crystal  symmetry  system  functional  remark  result  measured
beryllium (Be)  P6_3/mmc  ε_biax = -0.8% in the (0001) plane  DFT-PBEsol  -  density of states within about 0.2 eV of the Fermi energy 0.066 states/eV per atom; ΔE vs. the undeformed cell 1.590 meV per atom; mean in-plane normal stress in the tension-positive convention -2.924 GPa  -
cadmium diphosphide (CdP2)  P2_1/c  -  hybrid DFT (HSE06)  -  theoretical band-gap energy 1.24 eV  CdP2 (P43212): band gap = 2.02 eV (single crystal, 293 K)
ordered Mg0.25Zn0.75S0.25Se0.5Te0.25  Pm  -  PBE0  -  theoretical band-gap energy 2.31 eV  -
In3P2As  Cm  -  GFN1-xTB (tight binding)  without LO-TO splitting  highest optical phonon frequency at Γ 341 cm^-1  -
ordered Ga0.5Al0.5As  Cm  -0.8% [100] uniaxial strain  DFT (LDA)  -  harmonic mean of the directional hole effective masses 0.144 m_e  -
calcium lanthanum chromium oxide CaLaCr2O6  Pc  -  PBE+U  -  formation energy per atom -2.91 eV atom⁻¹  -
sphalerite-type cadmium(II) selenide  -  -  GW (G0W0 from PBE)  -  theoretical smallest valence-to-conduction band gap at the same k-point 1.268 eV  band gap = 1.7 eV (zincblende, 300 K)
indium gallium nitride In5GaN6  P31m  -  DFT (r2SCAN)  -  formation energy per atom -0.18 eV atom⁻¹  -
indium gallium nitride In2GaN3  P3m1  +3% shear, axes [1-100] and [0001]  GFN1-xTB (tight binding)  -  ΔE vs. the undeformed cell 1.246 meV per atom; shear stress 0.838 GPa  -
chalcopyrite ZnGeAs2  I-42d  -  DFT (r2SCAN)  -  theoretical smallest valence-to-conduction band gap at the same k-point 0.583 eV  band gap = 1.15 eV (chalcopyrite, 300 K)
intermetallic MnFe2CoNi8  Pmm2  ε_biax = +1.6% in the (010) plane  DFT-PBEsol  -  total magnetic moment per atom 1.32 Bohr magnetons per atom  -
titanium molybdenum nitride TiMoN2  P-6m2  ε_biax = -0.5% in the (0001) plane  PET-MAD-S 1.6 (machine-learned potential)  -  average volume per atom 9.8 Å³/atom  -